First-principles data

According to DFT-LDA, TiMo2Se6 [P3m1] (ε_biax = -1.5% in the (0001) plane) has a mean atomic volume of 19.4 Å³ per atom. According to DFT-LDA, BiSbAlS4I [Cm] has a mean atomic volume of 24.1 Å³ per atom. According to PET-OMAD-S (machine-learned potential), NaBeSb [P-6m2] has a mean atomic volume of 23.0 Å³ per atom. As measured, NaBeSb (P63/mmc) has a volume of 23.10 Å³/atom (diffraction). At the DFT (PBEsol) level, ordered Hf0.25Ti0.75Zn [I4/mmm] shows a mean atomic volume of 15.5 Å³ per atom. At the DFT (PBEsol) level, Cd3ZnS3Te [Pm] shows a mean atomic volume of 25.4 Å³ per atom. At the MACE-MPA-0 (machine-learned potential) level, Hg4Zn4Se3S5 [P1] shows a mean atomic volume of 24.7 Å³ per atom. According to rVV10, In2Ga2S3Se [Cm] has a mean atomic volume of 25.7 Å³ per atom. According to Stillinger-Weber (force field), sphalerite (zinc monosulfide) (ε_biax = -3% in the (111) plane) has a mean atomic volume of 19.3 Å³ per atom. Experimentally, unstrained ZnS (F-43m) has a volume of 19.84 Å³/atom (diffraction).